Crystal	Symmetry	System	measured	Theory	Remark	Result
LiCaRu4P4	Cmmm	(010) surface	-	RPBE	-	RPBE molecular adsorption energy of N2 -0.27 eV; DFT-RPBE energy of side-by-side N2 dissociation products 0.63 eV
Hf2N2O	#156	-	-	HSE06	-	computed smallest direct gap 3.97 eV; D_calc 11.54 g/cm^3
HfZr2	#191	(11-20) surface plane	-	r²SCAN	-	vacuum work function 4.24 eV
IrTe2 (iridium ditelluride)	#12	-	-	r²SCAN	-	net magnetic moment μ 0.00 Bohr magnetons per atom
Pt3Ru overlayer on Ru(0001) (250 °C, 100 Pa)	-	-	-	PBE	-	lowest exchange energy Eex with the second layer 0.68 eV; barrier for the reaction of atomic oxygen with atomic hydrogen 0.64 eV; log10 of the time to clean the surface in seconds -4.72
half-Heusler yttrium platinum antimonide	-	(100) surface plane	-	r²SCAN	-	γ_surf 1.20 J/m²
Al6LaNdTh	#183	-	-	r²SCAN	-	formation energy -0.51 eV/atom
defect chalcopyrite mercury gallium selenide	-	-	-	optB86b-vdW	-	mean atomic volume 25.9 Å3/atom
magnesium-doped GaN with a dopant concentration of 10^17.3 cm⁻³, grown at 1400 °C and anion share 1	-	-	-	HSE (33% exact exchange)	-	thermal ionisation energy of the acceptor 0.461 eV
AuNbPt	#107	-	-	r²SCAN	-	formation energy -0.43 eV/atom
LiB2PS2	I-4m2	-	-	r2SCAN+rVV10	-	formation energy -0.68 eV/atom
Al3GaAs4 on GaAs at −1% strain, cation first	-	-	-	HSE06 with PBE spin-orbit shift and PBE potential alignment	positive if it keeps its carrier in the second material	valence band discontinuity 0.408 eV; conduction band offset (CBO) 0.0679 eV
K2La3Na3O7	#160	-	-	r²SCAN	-	D_calc 4.36 g/cm^3; cohesive energy per atom 4.96 eV/atom
Ac2LiRh3	#166	(10-11) surface plane, alternative termination	-	r²SCAN	-	γ_surf 0.93 J/m²
half-Heusler yttrium palladium bismuthide	-	-	-	r2SCAN+rVV10	-	mean atomic volume 24.6 Å3/atom
Si: the Si(001) surface with 1 P and 2 H added, and 2 Si removed, structure c40b70	-	-	-	PBEsol	-	energy relative to the initial configuration 0.03 eV
GaO(OH)	P212121	-	GaO(OH) (orthorhombic, Pnma): density = 5.2 g/cm³	r²SCAN	-	D_calc 5.45 g/cm^3; energy relative to the most stable decomposition products 20 meV per atom; cohesive energy per atom 4.42 eV/atom
SeVZr	#139	-	-	r2SCAN+rVV10	-	mean atomic volume 16.5 Å3/atom
AcBaTe2	#166	(10-14) surface plane	-	r²SCAN	-	γ_surf 0.38 J/m²
CdTe with 20% ZnTe, doped with 10^17.6 cm⁻³ As, grown at 520 °C with anion share 0.2	-	-	-	r2SCAN	in holes, at the solubility limit	log10 of the doping limit in cm⁻³ 19.30
BO3Sn	#148	-	-	r²SCAN	-	mean atomic volume 11.9 Å3/atom
KO8Sr5Ta	#71	-	-	a hybrid's calculation of manganese's light (HSE06 ΔSCF on r2SCAN+U's structure, scaled to measurement)	-	E(²E) of Mn⁴⁺ 1.91 eV
LiCaH3	Pm-3m	-	-	HSE06	-	computed energy band gap 2.19 eV
α-BaCu2S2	-	-	-	r2SCAN+rVV10	-	net magnetic moment μ 0.00 Bohr magnetons per atom